First-principles data

According to DFT-PBEsol, AgPbAs (P42/mmc) (at 3 GPa) has a calculated band gap of 0.00 eV.
According to DFT-PBEsol, NaMo6Se8 (R-3, rhombohedral) (-2.4% biaxial strain in the (0001) plane) has a calculated band gap of 0.00 eV.
According to DFT-PBEsol, MgHfInC (P-6m2) has a calculated band gap of 0.00 eV.
At the DFT-HSE06 level, a 2D sheet of InSbSe2Te (on the lattice of BiSbSe2Te) shows a calculated band gap of 1.15 eV.
According to DFT-r2SCAN, Ru2GeSi (P2_1, monoclinic) has a calculated band gap of 0.20 eV. When RuSi0.5Ge0.5 (alloy, P213) is measured, the band gap is 0.2 eV (electrical transport).
At the DFT-PBEsol level, GeSiN2O (Cm, monoclinic) (-1.2% biaxial strain in the (001) plane) shows a calculated band gap of 3.87 eV.
According to DFT-PBEsol, Cr6PAs5 (R32, rhombohedral) has a calculated band gap of 0.00 eV.
At the RPBE level, Ni2CuSn (P-6m2) shows a calculated band gap of 0.00 eV.
According to GW (G0W0 from PBE), YTaO4 (P-4m2, tetragonal) (at 6 GPa) has a calculated band gap of 3.66 eV. As measured, YTaO4 (phase not stated) at ambient pressure has an optical gap of 5.0 eV (luminescence excitation spectrum).
At the DFT-PBEsol level, Rb4CuPBr3 (P-6m2, hexagonal) (at 1 GPa) shows a calculated band gap of 0.00 eV.
At the DFT-PBE level, ZrSiO4 (Imm2, orthorhombic) (+1.2% shear strain between [100] and [001]) shows a calculated band gap of 4.87 eV. Experiment gives unstrained ZrSiO4 (amorphous) a band gap of 6.0 eV.
At the DFT (LDA) level, AuInO3 (C2/c, monoclinic) shows a calculated band gap of 1.07 eV.
At the DFT-r2SCAN level, In2NSb (R3m, rhombohedral) (+1.5% uniaxial strain along [11-20], other dimensions held) shows a calculated band gap of 0.00 eV.
At the DFT-HSE06 level, Ga2Al2SbPAs2 (Aem2, orthorhombic) shows a calculated band gap of 1.47 eV.
According to DFT-PBE, Ti2CdPb (Imma, orthorhombic) has a calculated band gap of 0.00 eV.
According to DFT-PBE, cubic AlSb has a calculated band gap of 1.23 eV. Experiment gives AlSb (F-43m) a band gap of 1.6 eV.
According to HSE06@PBE, W3MoS8 (Pmm2, orthorhombic) has a calculated band gap of 1.32 eV. As measured, Mo0.25W0.75S2 (alloy, P63/mmc) has an optical gap of 1.9 eV (1 layer, reflectance contrast at room temperature).
At the optB88-vdW level, 1T-PtS2 (P-3m1, trigonal) (on the lattice of PtSe2) shows a calculated band gap of 0.48 eV. In the lab, unstrained PtS2 (P-3m1) shows a band gap of 0.95 eV.
At the DFT-PBEsol level, Cd5Se2Te3 (I-4m2, tetragonal) (+3.6% shear strain between [110] and [001]) shows a calculated band gap of 0.38 eV. When unstrained CdSe0.4Te0.6 (alloy) is measured, the band gap is 1.32 eV (minimum of gap versus composition).
At the DFT-PBE level, TiSiC2 (P3m1, trigonal) shows a calculated band gap of 1.14 eV.
According to DFT (LDA), Ti6GaAs (P-6m2, hexagonal) (+2% biaxial strain in the (0001) plane) has a calculated band gap of 0.00 eV.
According to HSE06@PBE, a 2D sheet of Ga4N3Cl3 (+1% uniaxial strain along a shortest lattice vector) has a calculated band gap of 3.64 eV.
According to DFT-PBE, NbReGe2Si2 (Cm, monoclinic) (+0.5% biaxial strain in the (001) plane) has a calculated band gap of 0.00 eV.
According to DFT-r2SCAN, WTaS4 (P-6m2, hexagonal) has a calculated band gap of 0.00 eV.
According to DFT-PBEsol, BeZn3S4 (P3m1, trigonal) has a calculated band gap of 2.55 eV.
At the GW (G0W0 from PBE) level, InAlPSb (Pmm2, orthorhombic) shows a calculated band gap of 0.58 eV.
At the DFT-PBE level, FeCo2Pt (Cm, monoclinic) shows a calculated band gap of 0.00 eV.
At the optB88-vdW level, MoSSe (Cm, monoclinic) (-3.6% biaxial strain in the (100) plane) shows a calculated band gap of 0.90 eV. Measurements on MoSSe (Janus 1H monolayer, P3m1) find an optical gap of 1.75 eV (monolayer, 77 K, photoluminescence).
At the RPBE level, ZnSiS3 (R3c, rhombohedral) (-1% uniaxial strain along [0001]) shows a calculated band gap of 0.50 eV.
According to PBE0, Bi2PbSnO6 (Pmm2, orthorhombic) has a calculated band gap of 2.46 eV.
At the DFT (LDA) level, CoNiSi2Bi2 (R3m, rhombohedral) shows a calculated band gap of 0.00 eV.
According to DFT-PBEsol, TaNiSi2 (I4/mmm, tetragonal) (at 5 GPa) has a calculated band gap of 0.00 eV.